Formula	Space group	System	expt.	Method	Remark	Result
NbSiAs	P4/nmm	at 4 GPa	NbSiAs (P4/nmm) at ambient pressure: volume 16.04 Å³/atom (diffraction)	PBE	-	cell volume per atom 15.9 Å^3/atom
hcp Zn	P63/mmc	-	-	r2SCAN	-	ρλ along the c-axis 8.425 10⁻¹⁶ Ω m²
ordered Sc0.5Al0.5N	P-4m2	under biaxial strain of -1% in the (001) plane	-	PBEsol	-	cell volume per atom 12.2 Å^3/atom
beta-cristobalite SiO2	I-42d	under biaxial strain of -4.5% in the (110) plane	unstrained SiO2 (P3221): volume 12.56 Å³/atom (diffraction)	non-SCC DFTB (tight binding)	-	cell volume per atom 13.0 Å^3/atom
LuPd2Si2	I4/mmm	-	-	LDA	-	cell volume per atom 15.9 Å^3/atom
Pb2CdTe3	P-3m1	-	-	PET-OMAD-S (machine-learned potential)	without LO-TO splitting	ω_max(Γ) 115 1/cm
rock-salt KF	-	at 15 gigapascals	KF (Fm-3m) at ambient pressure: bulk modulus 34.2 GPa (4.2 K)	PBEsol	-	bulk modulus K 100 GPa
MgO	Fm-3m	-0.5% biaxial strain in the (001) plane	unstrained MgO (Fm-3m): band gap 8.0 eV (probably optical gap)	vdW-DF-cx	-	calculated min. direct gap 4.504 eV
TiNi2Ga	Fm-3m	using the TiNi2Sn cell parameters	-	LDA	-	mean density of states in a window of roughly ±0.2 eV centred on EF 0.886 states/eV per atom; mean magnitude of the group velocity on the Fermi surface 2.739 10⁵ m/s; polycrystalline shear modulus in the Voigt-Reuss-Hill approximation 28.82 GPa; Young's modulus E in the Hill approximation 80.00 GPa; C11 143.2 GPa; C12 107.0 GPa
BaCu2Se2	I4/mmm	-1.5% biaxial strain in the (001) plane	-	r2SCAN+SOC	-	me* 0.24 m_0
Ti3AlB	Pm-3m	-	-	PET-OMAD-S (machine-learned potential)	-	aggregate compressional wave velocity VP 7.853 km s⁻¹; S-wave velocity of the polycrystalline material 4.655 km s⁻¹; Debye temperature from elastic wave velocities 619.7 K
chalcopyrite Ga0.5Al0.5N	-	-	-	PBEsol	-	S-wave velocity of the polycrystalline material 4.868 km s⁻¹; Debye temperature from elastic wave velocities 726.0 K
Ga2AlN3	I-4m2	-	-	PET-OMAD-S (machine-learned potential)	-	cell volume per atom 11.1 Å^3/atom
rock-salt SrSe	Fm-3m	+1.5% axial strain in the [001] direction	-	PBEsol	-	hole effective mass (harmonic mean over directions) 0.406 m_0; polycrystalline shear modulus in the Voigt-Reuss-Hill approximation 28.56 GPa; Young's modulus E in the Hill approximation 70.23 GPa; energy relative to the unstrained structure 1.945 meV/atom; longitudinal stress in uniaxial tension (+) or compression (−) 1.406 GPa
O3-NaCoO2	-	under biaxial strain of -0.5% in the (0001) plane	-	r2SCAN	-	calculated min. direct gap 1.829 eV
Ta3Mo	P4/mmm	-	-	CHGNet 0.3.0 (machine-learned potential)	-	bulk modulus K 194 GPa